DFT (r2SCAN) run on Au4MgCa2Ba (space group #166) finished: free-carrier plasma energy without interband screening = 3.75 eV, lowest bare plasma energy over all polarisations = 3.59 eV, lowest plasmon excitation energy = 10.31 eV, plasmonic quality factor −ε1/ε2 at 633 nm = 0.76, total solar absorptance of an opaque surface = 36 %, luminous transmittance of a 10 nm thick film = 41 %
DFT (r2SCAN) run on Y2CSe (space group #160) finished: mh (∥ ab) = 0.60 m0, c-axis hole mass mh,c = 0.90 m0
DFT (r2SCAN) run on Sc2CoIO8 (space group #65) finished: Co spin moment magnitude (with SOC) = 2.88 μB
r2SCAN+rVV10 run on UO2Br2·3H2O (space group P21/c) finished: V/N = 13.9 A^3/atom; vs measured: volume = 14.55 Å³/atom (193 K, diffraction)
DFT (r2SCAN) run on Ag2Pd6P (space group #225) finished: lightness in the CIE L*a*b* color space = 75, color coordinate a* = 10, b* coordinate in CIELAB colour space = 4, C* = 11
r2SCAN+rVV10 shifted to the HSE06 gap run on AcLi2KAs2 (space group #164) finished: RI at 589 nm (polarization ⊥ c) = 3.87, refractive index along the c axis at 589 nm = 4.14
DFT (r2SCAN) run on ZnIr2Si (space group #63) finished: Ir 5d contribution to N(EF) in states per eV per Ir atom = 0.66, Zn 3d contribution to N(EF) in states per eV per Zn atom = 0.015, Si 3p contribution to N(EF) in states per eV per Si atom = 0.16
DFT (r2SCAN) run on ordered CuSb0.5As0.5 (space group #38) finished: C_abs/V of a small sphere in water (400–700 nm) = 21 μm²/μm³, C_abs/V of a small sphere in water (700–1350 nm) = 4.0 μm²/μm³